Computed values

With mBJ, we obtain for In substituting for Zn in MgZnO2 in P4/mmm (25% In) a calculated largest energy gap near the Fermi level of 2.337 eV and a calculated HOMO-LUMO gap of 0.000 eV. In the lab, MgZnO2 (alloy, P63mc) shows a band gap of 4.5 eV (film).

Calculations on bismuth selenochloride (BiSeCl) in Pnma with DFT-PBEsol yield a calculated largest energy gap near the Fermi level of 1.479 eV and a calculated HOMO-LUMO gap of 1.479 eV.

With DFT-PBE, we obtain for a neutral missing Si atom (V_Si) in sinoite (disilicon dinitride oxide) (30 atoms/cell) a calculated largest energy gap near the Fermi level of 4.183 eV and a calculated HOMO-LUMO gap of 0.251 eV.

Calculations on a neutral missing Cd atom (V_Cd) (site 2 of 5) in Cd₅HgS₃Te₃ in Pm (24 atoms/cell) with HSE06@PBE yield a calculated largest energy gap near the Fermi level of 0.940 eV and a calculated HOMO-LUMO gap of 0.940 eV.

With PBEsol+D3, we obtain for Ga2AlPAs2 in I-4m2 a calculated largest energy gap near the Fermi level of 1.333 eV and a calculated HOMO-LUMO gap of 1.333 eV.

With AM05, we obtain for a neutral missing I atom (V_I) (site 2 of 4) in Cs₃La₃Si₂I₄ in Cc (24 atoms/cell) a calculated largest energy gap near the Fermi level of 0.211 eV and a calculated HOMO-LUMO gap of 0.211 eV.

Calculations on a neutral missing S atom (V_S) (site 1 of 4) in MoW₃S₈ (molybdenum tungsten sulfide) in Imm2 (24 atoms/cell) with DFT (LDA) yield a calculated largest energy gap near the Fermi level of 0.368 eV and a calculated HOMO-LUMO gap of 0.368 eV. As measured, Mo0.25W0.75S2 (alloy, P63/mmc) has a band gap of 2.27 eV (1 layer, 300 K, scanning tunnelling spectroscopy).

With PBE+D3, we obtain for a neutral H interstitial in GeSi2N4 in P21/m (28-atom cell) a calculated largest energy gap near the Fermi level of 2.530 eV and a calculated HOMO-LUMO gap of 0.000 eV.

Calculations on SnSi₃C₄ in P-43m with DFT (LDA) yield a calculated largest energy gap near the Fermi level of 1.752 eV and a calculated HOMO-LUMO gap of 1.752 eV.

With DFT (LDA), we obtain for a C substitutional on N (C_N) (next to 3 Al and 3 In) in ScInAl₂N₄ (scandium indium aluminum nitride) in R3m (1-in-16 replacement) (remark: doubtful: the moment doesn't fit the electron count, so bands are partly filled on this k-mesh) a calculated largest energy gap near the Fermi level of 0.970 eV and a calculated HOMO-LUMO gap of 0.000 eV.

With PBEsol+D3, we obtain for NaBeSb (sodium beryllium antimonide) in P6₃/mmc (biaxially strained by -1.6% in the (0001) plane) a calculated largest energy gap near the Fermi level of 0.862 eV and a calculated HOMO-LUMO gap of 0.862 eV.

Calculations on a neutral missing Sr atom (V_Sr) in SrAu₂O₄ (strontium gold oxide) in I4₁/a (28 atoms/cell) with DFT-PBEsol yield a calculated largest energy gap near the Fermi level of 1.433 eV and a calculated HOMO-LUMO gap of 0.000 eV.

Calculations on a neutral missing Te atom (V_Te) in wurtzite magnesium telluride in P6₃mc (36 atoms/cell) with revTPSS yield a calculated largest energy gap near the Fermi level of 1.676 eV and a calculated HOMO-LUMO gap of 1.676 eV. In experiments on undoped MgTe (β, wurtzite, P63mc), the band gap is 3.49 eV (direct).

With optB88-vdW, we obtain for neutral antisite P on the Al sublattice (P_Al) in CuPt-ordered InAlP₂ in R3m (28 atoms/cell) a calculated largest energy gap near the Fermi level of 0.752 eV and a calculated HOMO-LUMO gap of 0.752 eV. Experiment gives In0.5Al0.5P (zincblende random alloy, F-43m) a smallest direct gap of 2.6 eV (film, low-temperature optical absorption).

Calculations on a neutral I-on-Br antisite in Cs2IBr in I4/mmm (under -0.8% of biaxial strain in the (001) plane, 32-atom cell) with HSE06@PBE yield a calculated largest energy gap near the Fermi level of 5.184 eV and a calculated HOMO-LUMO gap of 5.184 eV.

With DFT-PBEsol, we obtain for a neutral native O interstitial (Oᵢ) in Rb₂O₆IBr in R3m (30 atoms/cell) a calculated largest energy gap near the Fermi level of 1.280 eV and a calculated HOMO-LUMO gap of 1.280 eV.

Calculations on neutral antisite Al on the Ga sublattice (Al_Ga) (site 2 of 2) in InGaAlAs₃ (indium gallium aluminum arsenide) in P1 (24 atoms/cell) with HSE06@PBE yield a calculated largest energy gap near the Fermi level of 1.172 eV and a calculated HOMO-LUMO gap of 1.172 eV.

With HSEsol, we obtain for silver manganese phosphate (AgMnPO₄) in P-1 a calculated largest energy gap near the Fermi level of 2.870 eV, a calculated HOMO-LUMO gap of 2.870 eV and a maximum local spin moment of 4.588 μ_B.

With HSE03, we obtain for a Ti substitutional on Y (Ti_Y) (site 1 of 2) in Y₂InGaAl₂N₆ in P1 (16.7% Ti-doped) a calculated largest energy gap near the Fermi level of 2.881 eV, a calculated HOMO-LUMO gap of 0.083 eV, a total spin magnetic moment of the cell of 1 μ_B and a maximum local spin moment of 0.608 μ_B.

Calculations on a Zn substitutional on Al (Zn_Al) (site 1 of 2) in ScInAl₂O₆ (scandium indium aluminum oxide) in R3 (1-in-8 replacement) with PBE0 yield a calculated largest energy gap near the Fermi level of 4.740 eV, a calculated HOMO-LUMO gap of 0.000 eV, a total spin magnetic moment of the cell of 1 μ_B and a maximum local spin moment of 0.114 μ_B.

With DFT (LDA), we obtain for a neutral Mo vacancy in a sheet of MoSe2 (36-atom cell) (remark: doubtful: the moment doesn't fit the electron count, so bands are partly filled on this k-mesh) a calculated largest energy gap near the Fermi level of 0.844 eV and a calculated HOMO-LUMO gap of 0.000 eV.

Calculations on a neutral native Si interstitial (Siᵢ) in Si₅C₃ in P-43m (32 atoms/cell) with DFT-HSE06 yield a calculated largest energy gap near the Fermi level of 0.312 eV and a calculated HOMO-LUMO gap of 0.312 eV.

With PBE+rVV10L, we obtain for a neutral missing Zr atom (V_Zr) (site 2 of 2) in Zr₂GeSiO₈ in Cmm2 (24 atoms/cell) a calculated largest energy gap near the Fermi level of 2.204 eV and a calculated HOMO-LUMO gap of 0.000 eV.

With HSE06@PBE, we obtain for Ga₅AlN₆ (gallium aluminum nitride) in Cm a calculated largest energy gap near the Fermi level of 3.373 eV and a calculated HOMO-LUMO gap of 3.373 eV.